formula, symmetry, case, lab value, theory, remark, result
Ru-Ni compound RuNi₃, "Pm3̄m, no. 221", -, -, LDA (VWN), -, density of states within about 0.2 eV of the Fermi level 1.794 states/eV per atom
B2 RuGa, Pm-3m, -, -, PBEsol+DMFT, -, largest lasting moment of a d shell in the paramagnet 0.159 μB; largest instantaneous moment of a d shell 1.468 μB; mass enhancement of the quasiparticles 1.234
Pd₃Si₄ (palladium silicide), "C2/m, no. 12", -, -, r2SCAN meta-GGA, -, energy of formation -0.29 eV per atom
GeIr₃SiTi, "P6̄m2, no. 187", -, -, r2SCAN meta-GGA, -, density 13.96 g/cm³; mean distance to the nearest neighbour 2.550 Å; lattice constant a 4.259 Å; lattice constant c 5.490 Å; mean distance from the Ir site to its first shell of neighbours 2.778 Å
Co₃Ga₂SnGe (cobalt gallium tin germanide), "C2/c, no. 15", no spin, -, HSE06 hybrid DFT, doubtful: it includes the strain energy of another functional's geometry, energy relative to the ferromagnetic start 293.2 meV per Co atom
BeHg₃Se₂Te₂, "Pmm2, no. 25", -, -, AM05, -, energy of formation -0.22 eV per atom
Ta5Rh, Cmmm, -, -, DFT (PBEsol), -, volume 16.9 Å³ per atom
Fe₄Co₃NiB₄ (iron cobalt nickel boride), "Amm2, no. 38", -, -, MS1, -, density of states within about 0.4 eV of the Fermi level 0.475 states/eV per atom; spin polarisation near the Fermi level -33.34 %; largest spin moment on one atom 2.391 μB
MgCo₂B₂ (magnesium cobalt boride), "I4/mmm, no. 139", -, -, r2SCAN meta-GGA, -, bulk modulus 193 GPa
Y₅ScSb₆ (yttrium scandium antimonide), "C2/m, no. 12", +1.5% biaxial strain in the (001) plane, -, r2SCAN meta-GGA, -, "density of states within about 0.4 eV of the Fermi level 0.129 states/eV per atom; energy relative to the unstrained cell 4.135 meV/atom; mean in-plane stress, positive in tension 1.522 GPa"
alpha-SeSn, "Pnma, no. 62", +3.38% shear strain between [010] and [001], unstrained SeSn (Pnma): band gap = 0.9 eV (indirect), HSE06 hybrid DFT, -, theoretical band gap 1.09 eV
Ba₄Sr₃MgSi₄ (barium strontium magnesium silicide), "Pm, no. 6", -, -, r2SCAN meta-GGA, -, volume 34.1 Å³ per atom
Sb₂TeY₃, "P3̄m1, no. 164", -, -, r2SCAN meta-GGA, -, lattice constant a 4.386 Å; lattice constant c 10.73 Å; density 5.924 g/cm³; mean distance to the nearest neighbour 3.070 Å
HfTiNbGe (hafnium titanium niobium germanide), "P4mm, no. 99", -, -, r2SCAN meta-GGA, -, energy of formation -0.38 eV per atom
IrSSe₃Sn, "Pm, no. 6", -, -, rev-vdW-DF2, -, density of states within about 0.2 eV of the Fermi level 0.452 states/eV per atom
wurtzite ClLi, -, -, ClLi (Fm-3m): band gap = 9.4 eV, GW (G₀W₀@PBE), -, theoretical smallest direct gap 8.804 eV
Cd₆S₂Se₃Te, "Pm, no. 6", -1.6% uniaxial strain along [001], -, HSE06@PBE, -, theoretical band gap 1.13 eV
MgPb₂ZnS₄ (magnesium lead zinc sulfide), "I4̄, no. 82", at 3 GPa, -, DFT (PBEsol), -, hole mass (harmonic mean over directions) 1.356 m_e
ClF₄NO, "I4cm, no. 108", at 1 GPa, -, r2SCAN+D3(BJ), -, mean electron mass 2.16 electron masses
Pu-Ru compound PuRu, "Pm3̄m, no. 221", +1.6% uniaxial strain along [110], unstrained PuRu (Pm-3m): volume = 19.03 Å³/atom (diffraction), DFT (PBEsol), doubtful, volume 18.3 Å³ per atom
Al₂Ga₂N₃P, "Cm, no. 8", +1% uniaxial strain along [001], -, r2SCAN meta-GGA, -, volume 13.1 Å³ per atom
C₂N₅Nb₄Ta₃, "R3m, no. 160", -, -, DFT-LDA, -, theoretical band gap 0.00 eV
ReSSe, Pm, -, -, rev-vdW-DF2, -, density of states within about 0.4 eV of the Fermi level 0.309 states/eV per atom
V-Fe-Ir compound V₄FeIr₅, "P4/mmm, no. 123", -, -, DFT (PBEsol), -, energy of formation -0.41 eV per atom
InAl₂C (indium aluminum carbide), "P6₃/mmc, no. 194", at 4 GPa, -, PBEsol+D3(BJ), -, volume 13.8 Å³ per atom
C₁₄H₉I, "Pnma, no. 62", -, -, PET-OMAD-S+D3(BJ) (machine-learned potential), -, lowest optical phonon at the zone centre (negative if imaginary) 17.99 cm⁻¹
C₆Cl₂N₂S₄, "P2₁/c, no. 14", +1.2% biaxial strain in the (001) plane, -, r2SCAN+D3(BJ), -, theoretical smallest direct gap 0.986 eV
CrB-type BV, -, -3% uniaxial strain along [010], "unstrained BV (Cmcm): volume = 9.16 Å³/atom (295 K, diffraction)", r2SCAN meta-GGA, -, volume 8.8 Å³ per atom
S₅TaTe₃W₃, "P3m1, no. 156", -, -, DFT-LDA, -, density of states within about 0.4 eV of the Fermi level 0.220 states/eV per atom
Rh-Al compound Rh₂Al₃, "I4/mmm, no. 139", -, -, AM05, doubtful: it includes the strain energy of another functional's geometry, energy of formation -0.86 eV per atom
Ta-Ti-Co compound TaTi₃Co₁₂, "Immm, no. 71", at 3 GPa, -, r2SCAN meta-GGA, doubtful, theoretical band gap 0.00 eV
Ir₂SnB₂ (iridium tin boride), "I4/mmm, no. 139", -, -, OFR2, -, energy of formation -0.11 eV per atom